DFT results

Formula; Symmetry; System; Theory; Theoretical E_gap [eV]; experiment
MoSSe; P-3m1; +3% uniaxial strain along [0001]; PBE0; 1.97; MoSSe (P3m1): optical gap 1.78 eV (film, 1 layer, 0 K, photoluminescence of the neutral exciton)
Ga2YLaS6; R32; at 15 GPa; DFT (LDA); 0.61; -